* trigonal SnNiAuIn (#156): DFT-PBE calculated band gap 0.00 eV
* monoclinic ordered Hg0.4Zn0.6S0.4Te0.6 (#8), point defect Cu_Zn (site 1 of 3), 1 in 9: DFT-PBEsol (remark: doubtful: the moment doesn't fit the electron count, so bands are partly filled on this k-mesh) net spin moment of the cell 0.742 μB, largest spin moment on one atom 0.074 μB
* WSSe (R3m), sheet, 2 layers: DFT (LDA) calculated band gap 1.03 eV; vs experimental value: WSSe (R3m): optical gap 1.84 eV (film, 1 layer, photoluminescence band centre)
* tetragonal Al10RuTi5 (#99): MACE-MPA-0 (machine-learned potential) bulk modulus 131 GPa